YSeH in P6̄m2, hexagonal, +1.5% biaxial strain in the (0001) plane, other dimensions held by PBE (remark: without LO-TO splitting) -> ω_max(Γ) 984 cm-1
Mn₂Ag₄GaSi in R3̄m, rhombohedral by PBEsol (remark: doubtful: it includes the strain energy of another functional's geometry) -> formation energy from the elements 0.22 eV/atom
Li2SrSnS4 in I-42m, +2.4% uniaxial strain along [100], other dimensions held by GW (G₀W₀@PBE) -> calculated E_gap 3.87 eV [expt.: unstrained Li2SrSnS4 (tetragonal, I-42m): band gap 3.1 eV]
GaIn₂ in P3̄m1, trigonal by PBEsol -> electronic density of states near the Fermi level (within about 0.2 eV) 0.385 states/eV per atom, average electron speed at the Fermi level 13.27 10⁵ m/s
TaTi3Si4 in Pmmm, at 3 GPa by r2SCAN -> longest Ta bond length in the first coordination shell 2.871 Å, volume strain εV -2.039 %
OsSe2 in Pnnm by PBE -> polycrystalline shear modulus in the Voigt-Reuss-Hill approximation 84.41 GPa, Young's modulus E in the Hill approximation 208.1 GPa
Mg₃Al₂N₄ in C2/c, monoclinic, -1.5% uniaxial strain along [001] by PBE -> atomic volume 11.0 Å3/atom
RuNiGe₂ in P2₁, monoclinic, at 4 GPa by PBE -> cell parameter a 4.727 Å, cell parameter along the b axis 4.789 Å, c-axis lattice parameter 4.768 Å, crystallographic density Dx 9.386 g cm⁻³, mean nearest-neighbour distance 2.440 Å, shortest Ru nearest-neighbour distance 2.448 Å
RuTe2 in Pa-3 by B3LYP (remark: doubtful: the step to a band edge, which was taken from another method's bands, may not hold here) -> calculated E_gap 1.26 eV [expt.: band gap 0.39 eV (single crystal, optical absorption)]
MnBi in P6₃/mmc, hexagonal, -1.5% biaxial strain in the (11-20) plane by LDA -> strain perpendicular to the (112̄0) plane 1.254 %
PtCoNi₂B₂ in Fmm2, orthorhombic, on the lattice of MnCoNi2B2 by PBE -> electronic density of states near the Fermi level (within about 0.2 eV) 0.580 states/eV per atom, spin polarization P close to the Fermi level 2.29 %, largest local spin magnetic moment μ_spin 0.680 μ_B
ordered Si₀.₅Ge₀.₅ in C2/c, monoclinic, at 0.5 GPa by PBEsol -> atomic volume 21.3 Å3/atom
In₂GaP₂As in Imm2, orthorhombic by PBEsol -> formation energy from the elements -0.25 eV/atom
TiS in P6̄m2, hexagonal by PBEsol -> crystallographic density Dx 4.635 g cm⁻³, mean nearest-neighbour distance 2.449 Å, cell parameter a 3.221 Å, c-axis lattice parameter 3.187 Å, shortest distance between titanium and a neighbouring atom 2.449 Å [expt.: a = 3.287, c = 3.21 Å (powder); TiS (P63/mmc): density 4.57 g/cm³ (x-ray)]
CoSe in Cmcm, +2% biaxial strain in the (001) plane, other dimensions held by MACE-MPA-0 (machine-learned potential) -> strain energy per atom 10.32 meV per atom, mean in-plane normal stress in the tension-positive convention 5.158 GPa
PdSeS in Pca2₁, orthorhombic, -1% biaxial strain in the (001) plane by rev-vdW-DF2 -> longest Se bond length in the first coordination shell 2.466 Å, strain perpendicular to the (001) plane 2.636 %
Lu2Mn2BiO7 in Cmc21 by PBE+U -> largest local spin magnetic moment μ_spin 4.280 μ_B
ordered Mg₀.₁₂₅Hg₀.₈₇₅O in P3m1, trigonal by SevenNet-0 (machine-learned potential) -> bulk modulus B 83 GPa
AlCN₂ in P6₃/mmc, hexagonal by PET-OMAD-S (machine-learned potential) -> formation energy from the elements -0.26 eV/atom
AlCu in R3̄m, rhombohedral, -3% biaxial strain in the (0001) plane by optB88-vdW -> atomic volume 13.4 Å3/atom [expt.: unstrained AlCu (C2/m): volume 14.03 Å³/atom (diffraction)]
paraelectric LiTaO₃, at 4 GPa by r2SCAN (remark: doubtful) -> electron band mass 0.66 m_0
YAlO3 in R3m by PBEsol -> formation energy from the elements -3.32 eV/atom [expt.: YAlO3 (perovskite, Pnma): formation enthalpy -1813.4 kJ/mol (298 K)]
TiSi in Cmmm, orthorhombic, +3% biaxial strain in the (001) plane, other dimensions held by PBE -> lowest ω_opt(Γ) (< 0 if imaginary) 107.6 cm-1
HfSn₃S₇Se in Pm, monoclinic, +1% uniaxial strain along [100] by SevenNet-0+D3(BJ) (machine-learned potential) -> strain energy per atom 0.590 meV per atom, uniaxial tensile stress (negative in compression) 0.855 GPa